intermetallic Pt₇Ni₄ in #2, (010)-plane biaxial strain: +1% by DFT (PBEsol) => cell length a 4.648 Å, cell length b 4.622 Å, c-axis length 7.140 Å, density 17.68 g/cm³, mean distance to the closest neighbouring atom 2.643 Å, shortest Pt–neighbor distance in the first coordination shell 2.620 Å
calcium ruthenium oxide (CaRuO₄) in #141, (001)-plane biaxial strain: -2% by r2SCAN meta-GGA => cell length a 7.229 Å, c-axis length 6.610 Å, density 3.945 g/cm³, mean distance to the closest neighbouring atom 1.859 Å, shortest Ru–neighbor distance in the first coordination shell 1.767 Å, longest Ru bond length in the first coordination shell 1.767 Å
C18H16S2 in P21/c by r2SCAN+D3(BJ) => cell length a 12.10 Å, cell length b 7.872 Å, c-axis length 7.786 Å, density 1.399 g/cm³, mean distance to the closest neighbouring atom 1.191 Å, conventional unit cell angle β 108.4 deg
Y3GaO6 in Cmc21 by HSE06 hybrid DFT => cell length a 8.831 Å, cell length b 11.09 Å, c-axis length 5.392 Å, density 5.442 g/cm³, mean distance to the closest neighbouring atom 2.027 Å, shortest Y–neighbor distance in the first coordination shell 2.188 Å; vs measured: a = 8.843, b = 11.098, c = 5.398 Å (powder, 295 K, X-ray diffraction, on the paper's own axes)
scandium sesquisulfide in #70, at p = 0.5 GPa by HSE06 hybrid DFT => cell length a 7.395 Å, cell length b 10.38 Å, c-axis length 22.04 Å, density 2.922 g/cm³, mean distance to the closest neighbouring atom 2.552 Å, shortest Sc–neighbor distance in the first coordination shell 2.549 Å; vs measured: Sc2S3 (Fddd) at ambient pressure: density 2.91 g/cm³
yttrium cobalt aluminum silicide (Y₃CoAl₃Si₂) in #189 by r2SCAN meta-GGA => cell length a 6.854 Å, c-axis length 4.157 Å, density 4.545 g/cm³, mean distance to the closest neighbouring atom 2.685 Å, shortest Co–neighbor distance in the first coordination shell 2.605 Å, longest Co bond length in the first coordination shell 2.774 Å
Ga₂TeS in #123 by r2SCAN meta-GGA => cell length a 3.945 Å, c-axis length 5.591 Å, density 5.708 g/cm³, mean distance to the closest neighbouring atom 2.789 Å
MgPb3S2SeTe in I4mm by r2SCAN meta-GGA => cell length a 6.005 Å, c-axis length 25.08 Å, density 6.731 g/cm³, mean distance to the closest neighbouring atom 2.772 Å, shortest Mg–neighbor distance in the first coordination shell 2.464 Å, longest Mg bond length in the first coordination shell 2.580 Å
orthorhombic beryllium silicon nitride in #33 by r2SCAN meta-GGA => cell length a 4.973 Å, cell length b 5.746 Å, c-axis length 4.676 Å, density 3.236 g/cm³, mean distance to the closest neighbouring atom 1.743 Å; vs measured: a = 4.977, b = 5.747, c = 4.674 Å (diffraction, on the paper's own axes), density 3.24 g/cm³ (298 K, X-ray)
C₆H₁₄N₄O₄Te₂ in #2, at p = 0.5 GPa by r2SCAN+D3(BJ) => cell length a 6.044 Å, cell length b 7.647 Å, c-axis length 8.486 Å, density 2.293 g/cm³, mean distance to the closest neighbouring atom 1.173 Å, shortest O–neighbor distance in the first coordination shell 1.212 Å
intermetallic NbAu in #123, (001)-plane biaxial strain: +2% by r2SCAN meta-GGA => cell length a 2.938 Å, c-axis length 4.102 Å, density 13.60 g/cm³, mean distance to the closest neighbouring atom 2.919 Å, shortest Nb–neighbor distance in the first coordination shell 2.919 Å, longest Nb bond length in the first coordination shell 2.938 Å
TaPCl in #8 by r2SCAN+D3(BJ) => cell length a 16.34 Å, cell length b 3.322 Å, c-axis length 6.594 Å, density 7.248 g/cm³, mean distance to the closest neighbouring atom 2.418 Å, conventional unit cell angle β 108.3 deg
intermetallic HfTa₂W₈ in #12, +1.5% axial strain in the [001] direction by r2SCAN meta-GGA => cell length a 16.36 Å, cell length b 3.185 Å, c-axis length 7.318 Å, density 18.21 g/cm³, mean distance to the closest neighbouring atom 2.748 Å, shortest Ta–neighbor distance in the first coordination shell 2.725 Å
GeSiC in #46 by r2SCAN meta-GGA => cell length a 2.578 Å, cell length b 5.340 Å, c-axis length 11.91 Å, density 4.568 g/cm³, mean distance to the closest neighbouring atom 1.871 Å, shortest Ge–neighbor distance in the first coordination shell 2.164 Å
FeB-type manganese monoboride in #62, -1.5% axial strain in the [010] direction by DFT (PBEsol) => cell length a 5.391 Å, cell length b 2.918 Å, c-axis length 4.081 Å, density 6.801 g/cm³, mean distance to the closest neighbouring atom 1.957 Å, shortest B–neighbor distance in the first coordination shell 1.784 Å; vs measured: MnB (Pnma): a = 5.563, b = 2.977, c = 4.147 Å (300 K, diffraction, on the paper's own axes); unstrained MnB (orthorhombic, Pnma): density 6.36 g/cm³ (theoretical density from lattice)
IrAsTe in Pca21, -1.5% uniaxial strain along [010] by HSE06 hybrid DFT => cell length a 6.182 Å, cell length b 6.081 Å, c-axis length 6.183 Å, density 11.28 g/cm³, mean distance to the closest neighbouring atom 2.511 Å, shortest Te–neighbor distance in the first coordination shell 2.589 Å; vs measured: unstrained IrAsTe (pyrite-type derivative): density 11.19 g/cm³ (298 K, X-ray density)
Sc5GaTe4 in I4/m, at 0.5 GPa by r2SCAN meta-GGA => cell length a 9.231 Å, c-axis length 5.796 Å, density 5.412 g/cm³, mean distance to the closest neighbouring atom 2.789 Å, shortest Ga–neighbor distance in the first coordination shell 2.668 Å, longest Ga bond length in the first coordination shell 2.898 Å
AlGa₄NP₄ in #160, (0001)-plane biaxial strain: -1.5% by HSE06 hybrid DFT => cell length a 3.665 Å, c-axis length 46.16 Å, density 4.117 g/cm³, mean distance to the closest neighbouring atom 2.216 Å, shortest P–neighbor distance in the first coordination shell 2.292 Å, longest P bond length in the first coordination shell 2.352 Å
Sc2Si4O11 in P-1, +1.6% uniaxial strain along [100] by r2SCAN+D3(BJ) => cell length a 5.373 Å, cell length b 5.282 Å, c-axis length 9.800 Å, density 2.573 g/cm³, mean distance to the closest neighbouring atom 1.667 Å, shortest Sc–neighbor distance in the first coordination shell 1.818 Å
HfTi₂SiC₄ in #156 by r2SCAN meta-GGA => cell length a 3.370 Å, c-axis length 10.60 Å, density 5.580 g/cm³, mean distance to the closest neighbouring atom 1.987 Å
intermetallic Ba₂Au₂Zn in #12, (001)-plane biaxial strain: -0.8% by r2SCAN meta-GGA => cell length a 12.06 Å, cell length b 4.534 Å, c-axis length 12.33 Å, density 8.044 g/cm³, mean distance to the closest neighbouring atom 2.957 Å, shortest Ba–neighbor distance in the first coordination shell 3.413 Å
rhombohedral aluminium carbide in #166 by HSE06 hybrid DFT => cell length a 3.331 Å, c-axis length 24.94 Å, density 2.993 g/cm³, mean distance to the closest neighbouring atom 1.960 Å, shortest Al–neighbor distance in the first coordination shell 1.913 Å, longest Al bond length in the first coordination shell 2.165 Å; vs measured: a = 3.33, c = 24.89 Å (X-ray diffraction), density 2.99 g/cm³ (theoretical density)
Ga5AlN4P2 in R3 by r2SCAN meta-GGA => cell length a 5.876 Å, c-axis length 16.75 Å, density 4.908 g/cm³, mean distance to the closest neighbouring atom 2.023 Å
HfMo₃Se₂Te₆ in #156, -2.4% axial strain in the [0001] direction by r2SCAN+rVV10 => cell length a 3.579 Å, c-axis length 27.13 Å, density 7.670 g/cm³, mean distance to the closest neighbouring atom 2.697 Å, shortest Te–neighbor distance in the first coordination shell 2.724 Å, longest Te bond length in the first coordination shell 2.861 Å
lead zinc telluride (PbZn₄Te₅) in #166, at p = 3 GPa by r2SCAN meta-GGA => cell length a 4.073 Å, c-axis length 50.65 Å, density 7.575 g/cm³, mean distance to the closest neighbouring atom 2.857 Å, shortest Pb–neighbor distance in the first coordination shell 3.135 Å, longest Pb bond length in the first coordination shell 3.135 Å
BaAg2AlSe4 in I222 by DFT (PBEsol) => cell length a 6.968 Å, cell length b 7.124 Å, c-axis length 8.056 Å, density 5.780 g/cm³, mean distance to the closest neighbouring atom 2.547 Å
wolframite indium niobate, (001)-plane biaxial strain: -1% by HSE06 hybrid DFT => cell length a 4.799 Å, cell length b 5.732 Å, c-axis length 5.190 Å, density 6.323 g/cm³, mean distance to the closest neighbouring atom 1.943 Å, shortest O–neighbor distance in the first coordination shell 1.868 Å; vs measured: InNbO4 (P2/c): a = 4.843, b = 5.771, c = 5.149 Å (powder X-ray diffraction at ambient conditions, on the paper's own axes)
intermetallic Ta₆FeAlGa in #174 by r2SCAN meta-GGA => cell length a 7.254 Å, c-axis length 3.269 Å, density 13.80 g/cm³, mean distance to the closest neighbouring atom 2.613 Å, shortest Fe–neighbor distance in the first coordination shell 2.456 Å, longest Fe bond length in the first coordination shell 2.456 Å
CuO₂F in #20, (001)-plane biaxial strain: -2% by r2SCAN+D3(BJ) => cell length a 5.579 Å, cell length b 6.158 Å, c-axis length 4.670 Å, density 4.743 g/cm³, mean distance to the closest neighbouring atom 1.596 Å, shortest F–neighbor distance in the first coordination shell 1.895 Å
intermetallic MnCoPd₂Ni₈ in #107 by r2SCAN meta-GGA => cell length a 3.631 Å, c-axis length 21.18 Å, density 9.472 g/cm³, mean distance to the closest neighbouring atom 2.479 Å
cobalt iridium silicide (Co₃Ir₂Si₅) in #12 by r2SCAN meta-GGA => cell length a 13.05 Å, cell length b 3.611 Å, c-axis length 5.335 Å, density 9.774 g/cm³, mean distance to the closest neighbouring atom 2.315 Å, conventional unit cell angle β 108.6 deg
niobium germanide (NbGe) in #71, +1.5% axial strain in the [100] direction by r2SCAN meta-GGA => cell length a 3.479 Å, cell length b 5.180 Å, c-axis length 7.898 Å, density 7.724 g/cm³, mean distance to the closest neighbouring atom 2.583 Å, shortest Ge–neighbor distance in the first coordination shell 2.479 Å